DFT results

| Formula | Symmetry | Case | Method | Result | observed |
|---|---|---|---|---|---|
| MnNi2 | C2/m | +0.75% uniaxial strain along [010] | PBEsol+DMFT | largest screened d-shell local moment in the paramagnetic phase 3.299 Bohr magnetons; maximum instantaneous local moment of a d shell 3.516 Bohr magnetons | - |
| AgHgSI | No. 51 | (001) in-plane biaxial strain of +2.4% | PET-OMat-S (machine-learned potential) | cell volume per atom 31.4 Å³/atom | unstrained AgHgSI (Pmma): volume 29.06 Å³/atom (diffraction) |
| PbMnWO₆ | No. 149 | spin-parallel state | DFT-PBEsol | cell volume per atom 13.2 Å³/atom | - |
| V3IrNi3Si5 | R3m | - | v2-sregTM | electronic DOS in a window of about ±0.4 eV centered on the Fermi energy 0.515 states/eV per atom; near-E_F spin polarization 1.61 %; maximum local spin moment 0.726 Bohr magnetons | - |